Calculated properties

- In2AlN3 (Cmc21): G0W0 with spin-orbit coupling calculated electronic band gap 2.24 eV
- Mg6Nb5O21P (P1): r2SCANh calculated electronic band gap 4.92 eV
- Ga5Rh3GeO14 (R3): DD-r2SCANH with spin-orbit coupling calculated electronic band gap 4.24 eV
- La3O3(O2)2 (P21/m): HSE calculated electronic band gap 0.42 eV
- GaS (C2/m): rev-vdW-DF2 calculated electronic band gap 1.61 eV [experiment: GaS (beta polytype, hexagonal, P63/mmc): band gap 2.53 eV (300 K, photomodulated reflectance)]
- spinel Ga2MgO4: HSE calculated electronic band gap 5.14 eV
- Fe2NiO4 (Imma): HSE calculated electronic band gap 2.31 eV
- anatase-type ZrO2 (I41/amd): DD-r2SCANH with spin-orbit coupling calculated electronic band gap 6.65 eV [experiment: ZrO2 (P21/c): band gap 5.5 eV]
- cubic Sc2O3 (Ia-3): HSE calculated electronic band gap 5.72 eV [experiment: band gap 6.0 eV (approximate)]
- Re3RuO (P-3m1): r²SCAN calculated electronic band gap 0.00 eV
- ordered MoSe0.5S1.5 (P63/mmc): r2SCAN+rVV10 calculated electronic band gap 0.95 eV [experiment: MoSe0.5S1.5 (alloy, P63/mmc): optical gap 1.79 eV (1 layer, photoluminescence)]
- HfInRbO4 (Pm): G0W0 with spin-orbit coupling calculated electronic band gap 5.22 eV
- Cu2SrO2 (I41/amd): HSE calculated electronic band gap 3.14 eV [experiment: band gap 3.3 eV (298 K)]
- BiRuNb (F-43m): HSEsol calculated electronic band gap 1.06 eV
- Ca7Y8Mn8GeNb8O48 (P1): HSE calculated electronic band gap 3.17 eV
- Al2Ga4O7 (Cmc21): HSE calculated electronic band gap 4.17 eV
- ZnCuAgSiS4 (I-4): HSE calculated electronic band gap 2.42 eV
- Ca2AuN (Cmcm): r2SCAN+rVV10 calculated electronic band gap 0.00 eV
- Hf2Pb2Ge11O30 (P-31m): HSE calculated electronic band gap 2.55 eV
- GaMg11Se8S4 (P1): HSEsol calculated electronic band gap 1.72 eV
- Ag2AlF5 (Immm): HSE calculated electronic band gap 3.52 eV
- ZnPt2Ba3Si3 (P-62m): r²SCAN calculated electronic band gap 0.00 eV
- ReNb3AgY11O28 (P1): HSE calculated electronic band gap 1.65 eV
- RaBaO4 (P21/m): HSE calculated electronic band gap 5.17 eV